Computed values

CsAu$_3$Se$_2$ [No. 164] was studied in PBE, where its volumetric mass density equals 7.048 g/cm^3, its mean nearest-neighbor separation equals 2.711 angstrom, its lattice parameter a equals 6.483 angstrom, its length of lattice vector c equals 5.708 angstrom and its mean bond length between the Cs site and its 18 nearest neighbours equals 4.195 angstrom. In experiments on it, a = 6.281 Å (single crystal, single-crystal diffraction).

Within PBE, LiGaO2 [P63/mmc] is found to have a volumetric mass density of 4.027 g/cm^3, a mean nearest-neighbor separation of 1.838 angstrom, a lattice parameter a of 3.032 angstrom, a length of lattice vector c of 11.25 angstrom and a mean bond length between the Li site and its 2 nearest neighbours of 1.772 angstrom. As measured, LiGaO2 (orthorhombic, class 2mm, Pna21) has a density of 4.19 g/cm³.

modderite (CoAs) was studied in PBEsol, where its volumetric mass density equals 8.633 g/cm^3, its mean nearest-neighbor separation equals 2.280 angstrom, its lattice parameter a equals 5.246 angstrom, its cell length b equals 3.427 angstrom, its length of lattice vector c equals 5.729 angstrom and its mean bond length between the Co site and its 6 nearest neighbours equals 2.380 angstrom. In experiments on it, the density is 8.22 g/cm³ (orthorhombic, 298 K) and a = 5.286, b = 3.488, c = 5.867 Å (diffraction, on the paper's own axes).

YPd$_2$Si$_2$ [No. 139] was studied in PBEsol, where its volumetric mass density equals 7.151 g/cm^3, its mean nearest-neighbor separation equals 2.525 angstrom, its lattice parameter a equals 4.094 angstrom, its length of lattice vector c equals 9.916 angstrom and its mean bond length between the Pd site and its 4 nearest neighbours equals 2.436 angstrom. Experiment gives it a = 4.128, c = 9.857 Å (powder, X-ray diffraction).